{"compound": "K2HgGeTe4", "space_group": "I-42m, tetragonal", "method": "DFT-r2SCAN", "formation enthalpy [eV atom⁻¹]": -0.64}
{"compound": "K2Mg3SiP4", "space_group": "Ibam, orthorhombic", "method": "DFT-HSE06", "formation enthalpy [eV atom⁻¹]": -0.66}
{"compound": "Mg4Cd8Zn4Te15Se", "space_group": "P1", "method": "HSEsol", "formation enthalpy [eV atom⁻¹]": -0.68}
{"compound": "Heusler Co2TiSn", "space_group": "Fm-3m, cubic", "method": "DFT-r2SCAN", "formation enthalpy [eV atom⁻¹]": -0.37, "measured": "formation enthalpy -154 kJ/mol (powder, 298 K, high-temperature direct synthesis calorimetry)"}
{"compound": "NiIrGa", "space_group": "C2/m, monoclinic", "method": "DFT-r2SCAN", "formation enthalpy [eV atom⁻¹]": -0.30}
{"compound": "RbLaFe4As4", "space_group": "P4/mmm, tetragonal", "method": "DFT-r2SCAN", "formation enthalpy [eV atom⁻¹]": -0.56}
{"compound": "Sc4Bi3Te", "space_group": "Pm-3m, cubic", "method": "DFT-r2SCAN", "formation enthalpy [eV atom⁻¹]": -0.96}
{"compound": "HfTi3Si2", "space_group": "Fmm2", "method": "DFT-r2SCAN", "formation enthalpy [eV atom⁻¹]": -0.71}
{"compound": "UIrSn", "space_group": "P-62m", "method": "DFT-r2SCAN", "formation enthalpy [eV atom⁻¹]": -0.66}
{"compound": "Sc7In8VSe16", "space_group": "C2/m, monoclinic", "method": "HSEsol", "formation enthalpy [eV atom⁻¹]": -1.27}
{"compound": "Mg2AuAlS4", "space_group": "I-42m, tetragonal", "method": "DFT-HSE06", "formation enthalpy [eV atom⁻¹]": -1.16}
{"compound": "Li2GeTeO6", "space_group": "R3, rhombohedral", "method": "DFT-r2SCAN", "formation enthalpy [eV atom⁻¹]": -1.74}